First-principles data

- Cs2ZnTiS4 [Fddd, no. 70]: DFT-r2SCAN density ρ 3.36 g/cm^3, decomposition energy (negative if stable) -15 meV/atom, cohesive energy per atom 3.89 eV/atom
- ordered TiGe$_{0.25}$Si$_{1.75}$ [No. 24], (012) surface plane: DFT-r2SCAN E$_{surf}$ 1.85 J/m²
- chromium iridium niobium oxide (Cr$_{2}$IrNb$_{3}$O$_{12}$) [No. 109]: r2SCAN+U total magnetic moment per atom 0.00 μB/atom
- Hf3ReOsHg2 [Cmcm]: DFT-r2SCAN shear modulus 51 GPa, modulus of elasticity 134 GPa
- chromium iron carbide (Cr$_{2}$FeC$_{2}$) [No. 63]: DFT-r2SCAN shear modulus 125 GPa, modulus of elasticity 311 GPa
- HfSi$_{2}$N$_{4}$ [No. 164]: DFT-HSE06 theoretical minimum direct energy gap 2.75 eV, theoretical SOC-corrected band gap 2.12 eV, density ρ 5.99 g/cm^3, decomposition energy (negative if stable) 216 meV/atom
- wurtzite CdO [No. 186]: DFT-r2SCAN density ρ 6.57 g/cm^3, cohesive energy per atom 3.12 eV/atom; vs measured: CdO (rock salt, Fm-3m): cohesive energy 147.5 kcal/mol, or 3.198 eV per atom; CdO (rock-salt, Fm-3m): density 8.15 g/cm³
- strontium zirconium oxide (Sr$_{2}$Zr$_{3}$O$_{8}$) [No. 12]: DFT-r2SCAN density ρ 4.79 g/cm^3, decomposition energy (negative if stable) 62 meV/atom, cohesive energy per atom 6.90 eV/atom
- ScWC2 [Pnma], (103) surface: DFT-r2SCAN E$_{surf}$ 2.14 J/m²
- calcium lanthanum palladium boride (CaLaPd$_{6}$B) [No. 216]: DFT-r2SCAN average volume per atom 16.6 Å^3/atom
- yttrium zirconium tantalum carbide (Y$_{4}$Zr$_{3}$Ta$_{4}$C$_{8}$) [No. 12]: DFT-r2SCAN average volume per atom 16.1 Å^3/atom
- rubidium gadolinium lutetium oxide (Rb$_{2}$GdLuO$_{4}$) [No. 10]: an estimate of Ce³⁺'s light (PBEsol ΔSCF and a learned potential's force constants, scaled to measurement) predicted energy of the 5d–4f luminescence of Ce³⁺ 2.05 eV